cubic manganese monosilicide (#198), at the lattice parameters of WSi by PBEsol+SOC → density of states within about 0.2 eV of the Fermi level 0.459 states/eV per atom, largest spin moment on one atom 2.232 μB, largest orbital moment on one atom, in size 0.033 μB [experiment: unstrained MnSi (cubic B20, P213): ordered moment = 0.4 μB (for Mn, 0 K)]
tetragonal Fe$_{4}$GeHfZn$_{2}$ (#123) by MACE-MPA-0 (machine-learned potential) → elastic constant C44 82.94 GPa, Poisson's ratio (Hill average) 0.342, longitudinal speed of sound in a polycrystal 4.622 km/s, transverse speed of sound in a polycrystal 2.264 km/s, elastic Debye temperature 319.6 K
CaMoO3 (I4/mcm) by PBEsol → formation energy -2.47 eV/atom [experiment: CaMoO3 (Pnma): formation enthalpy = -296 kcal/mol (298 K)]
Ir3Pt2Al5 (P4/mmm), +1% biaxial strain in the (001) plane by MACE-MPA-0 (machine-learned potential) → energy relative to the unstrained cell 1.424 meV/atom, mean in-plane stress, positive in tension 1.529 GPa